Calculated properties

When tetragonal TaSe4 (tantalum selenide) in P4/mcc is calculated with GGA-PBE (remark: without LO-TO splitting), the ω_max(Γ) is 220 cm⁻¹. When tetragonal Hf-Ta-Ni compound HfTaNi2 in P4/mmm is calculated with GGA-PBEsol, the density of states at the Fermi energy is 0.976 states/eV per atom and the Fermi-surface average of vF is 3.543 10⁵ m/s. When monoclinic ordered Hf0.25Ti0.75O2 in C2/m (+3% biaxial strain in the (100) plane, other dimensions held) is calculated with PET-OMAD-S (machine-learned potential), the strain energy is 30.16 meV per atom and the average in-plane stress (tensile positive) is 14.06 GPa. We ran PBEsol+U on a free-standing 2D crystal of CdH2O2 and found that its EA is 2.1 eV. We ran rev-vdW-DF2 on tetragonal MgSnO2 (magnesium tin oxide) in P4mm (at 2 GPa) and found that its cell volume per atom is 16 Å^3/atom. We ran optB88-vdW on gamma''-FeN and found that its cell volume per atom is 9 Å^3/atom. In experiments on FeN (F-43m), the volume is 9.99 Å³/atom (diffraction). When orthorhombic MgSiN2 (+1% uniaxial strain along [100]) is calculated with SevenNet-l3i5 (machine-learned potential), the strain energy is 0.809 meV per atom and the stress along the uniaxial loading direction (positive for tension) is 2.400 GPa. When orthorhombic InNa3Se2 (indium sodium selenide) in Pmmm is calculated with GGA-PBE, the enthalpy of formation is -0.6 eV/atom. We ran r²SCAN on monoclinic Ta2VCN2 in Pm and found that its calculated band-gap energy is 0.0 eV. We ran PBE0@PBE on HfZr3O8 in C2/m (-3% uniaxial strain along [010]) and found that its calculated min. direct gap is 6.317 eV. When trigonal NbMoSeTe3 in P3m1 is calculated with rev-vdW-DF2, the cell volume per atom is 25 Å^3/atom. We ran GGA-PBEsol on orthorhombic NbVO4 (niobium vanadium oxide) in Cmmm (remark: not the ground state) and found that its highest spin magnetic moment among all atomic sites is 1.073 μB. When monoclinic Hg6Si2O7 in C2/m is calculated with GGA-PBEsol, the calculated min. direct gap is 1.760 eV. We ran rigid-ion Morse (force field) on Ruddlesden-Popper Sr2TiO4 in I4/mmm (+2% uniaxial strain along [100], other dimensions held) and found that its strain energy is 3.036 meV per atom and its stress along the uniaxial loading direction (positive for tension) is 3.391 GPa. We ran mBJ on monoclinic ScAl5N6 (scandium aluminum nitride) in C2/m (+2% uniaxial strain along [010], other dimensions held) and found that its directional harmonic mean hole mass ⟨1/mh*⟩⁻¹ is 0.629 m0. We ran Stillinger-Weber (force field) on CdHg2Te3 in Imm2 (+1.2% biaxial strain in the (001) plane) and found that its strain energy is 1.590 meV per atom and its average in-plane stress (tensile positive) is 0.619 GPa. We ran GGA-PBEsol on tetragonal W2N (tungsten nitride) in I4_1/amd and found that its cell volume per atom is 12 Å^3/atom. We ran r²SCAN on monoclinic Ti-Nb compound TiNb7 in P2/m and found that its Nb-site bond length averaged over the 8 nearest neighbours is 2.852 Å. When hexagonal BAs in P6_3/mmc is calculated with GFN1-xTB (tight binding) (remark: doubtful: it relaxed to a cell whose proportions differ from the given one's by over 8%), the DOS within ~0.2 eV of EF is 0.412 states/eV per atom, the Fermi-surface average of vF is 9.156 10⁵ m/s and the relative energy vs. the sphalerite-type polymorph is 993.9 meV per atom. We ran MACE-MPA-0 (machine-learned potential) on Rb5Cl4I in P4/mmm (at 0.5 GPa) and found that its cell volume per atom is 38 Å^3/atom. We ran GFN1-xTB (tight binding) on 2H-WSe2 (+3% uniaxial strain along [11-20]) and found that its strain energy is 8.584 meV per atom and its stress along the uniaxial loading direction (positive for tension) is 4.669 GPa. When orthorhombic FeNiAsCl in Pmm2 is calculated with GGA-PBEsol (remark: not the ground state), the magnetic moment per atom is 0.7 μ_B/atom. When Si3Ge8C in Pm is calculated with GFN1-xTB (tight binding) (remark: without LO-TO splitting), the ω_max(Γ) is 467 cm⁻¹. We ran LDA on WC-type NbN (at 5 GPa) and found that its cell volume per atom is 10 Å^3/atom. Experimentally, NbN (P-6m2) at ambient pressure has a volume of 10.44 Å³/atom (diffraction). When orthorhombic VWO5 (vanadium tungsten oxide) in Pmm2 is calculated with GGA-PBE, the enthalpy of formation is -2.2 eV/atom. We ran GGA-PBEsol on orthorhombic ordered Hf0.75Ti0.25O2 in Cmmm (remark: doubtful) and found that its directional harmonic mean hole mass ⟨1/mh*⟩⁻¹ is 0.659 m0. When a free-standing 2D crystal of TiSnS4 (titanium tin sulfide) (-1.2% biaxial strain in its plane) is calculated with PW91, the vacuum work function is 6.3 eV. When TaNbCN in R3m is calculated with rSCAN (remark: doubtful: it includes the strain energy of another functional's geometry), the enthalpy of formation is -1.0 eV/atom. When monoclinic Hf4Zr2CP5 in Cm is calculated with MACE-MPA-0 (machine-learned potential), the cell volume per atom is 17 Å^3/atom. When Ge2Sc2Te5 in P-3m1 (+2.4% biaxial strain in the (0001) plane, other dimensions held) is calculated with HSEsol, the calculated band-gap energy is 1.2 eV. When InGaN2 in P-4m2 (-0.5% biaxial strain in the (001) plane) is calculated with PBE+D4, the strain energy is 0.443 meV per atom and the average in-plane stress (tensile positive) is -0.933 GPa. When orthorhombic ZnGa2Se4 (zinc gallium selenide) in Ama2 is calculated with GGA-PBEsol, the calculated band-gap energy is 0.8 eV. As measured, ZnGa2Se4 (phase not stated) has a band gap of 2.2 eV (298 K, approximate value).